tausonite (strontium titanate), +0.5% axial strain in the [111] direction; rigid-ion Morse (force field); atomic volume 12 Å³/atom; vs measured: unstrained SrTiO3 (Pm-3m): volume 11.91 Å³/atom (diffraction)
In8P7As [Fmm2]; GFN1-xTB (tight binding); atomic volume 27 Å³/atom
YLu3Ni4Sb4 (yttrium lutetium nickel antimonide) [P-43m, cubic], 6 GPa; MACE-MPA-0 (machine-learned potential); atomic volume 20 Å³/atom
L12 PtAu3, +1% axial strain in the [111] direction; EAM (force field); atomic volume 17 Å³/atom
ZnLaScO4 (zinc lanthanum scandium oxide) [I4mm, tetragonal]; SevenNet-l3i5 (machine-learned potential); atomic volume 13 Å³/atom
Mg3Sb2As2P2 [Cmm2, orthorhombic], +1% axial strain in the [010] direction; PBEsol; atomic volume 27 Å³/atom
Ca2SnTiO6 (calcium tin titanium oxide) [Amm2, orthorhombic]; SevenNet-l3i5 (machine-learned potential); atomic volume 13 Å³/atom
Pt2HfSi (platinum hafnium silicide) [P2_1/m, monoclinic]; PET-OMat-S (machine-learned potential) (remark: doubtful: it relaxed to a cell whose proportions differ from the given one's by over 8%); atomic volume 17 Å³/atom
FeNi2Ge (iron nickel germanide) [P4/mmm, tetragonal]; r2SCAN (remark: not the ground state; doubtful); atomic volume 12 Å³/atom
Au2PbSnO4 (gold lead tin oxide) [P-3m1, trigonal]; MACE-MPA-0 (machine-learned potential); atomic volume 17 Å³/atom
LiBiZr2O6 [P4/mmm]; PBE; atomic volume 14 Å³/atom
chromium nitride [I4/mmm, tetragonal]; PBEsol; atomic volume 8 Å³/atom; vs measured: CrN (Fm-3m): volume 8.92 Å³/atom (diffraction)
Ag2Cu3NiIn2 [R3m], at 3 GPa; vdW-DF-cx; atomic volume 15 Å³/atom
ordered InTe0.5S0.5 [Fmmm, orthorhombic], 2 GPa; PET-MAD-S 1.6 (machine-learned potential); atomic volume 28 Å³/atom
ZrMoCN [P-3m1, trigonal]; PBE; atomic volume 12 Å³/atom
ThRu2Ge2 (thorium ruthenium germanide) [I4/mmm, tetragonal]; r2SCAN; atomic volume 18 Å³/atom
ordered In0.25Ga0.75Se [P3m1, trigonal], -1.5% (0001) biaxial strain; PBEsol+D3; atomic volume 24 Å³/atom
Ti-Nb-W-Co compound Ti2NbWCo8 [Pmm2, orthorhombic], +1% (010) biaxial strain; SevenNet-l3i5 (machine-learned potential); atomic volume 12 Å³/atom
ordered Ta0.5Nb0.5P [Pmm2, orthorhombic], -1.5% (010) biaxial strain; PBEsol; atomic volume 15 Å³/atom
ZrNbF6 (zirconium niobium fluoride) [Fm-3m, cubic], -0.5% (111) biaxial strain; SevenNet-l3i5 (machine-learned potential); atomic volume 19 Å³/atom
CSiO4 [Imm2, orthorhombic]; TPSS; atomic volume 13 Å³/atom
bayerite H3AlO3; PBE+D3(BJ); atomic volume 7 Å³/atom
Fe2NbGe2 (iron niobium germanide) [Pbcm, orthorhombic]; PBE; atomic volume 14 Å³/atom
In5P2Sb3 [Imm2], -1% uniaxial strain along [010]; LDA; atomic volume 30 Å³/atom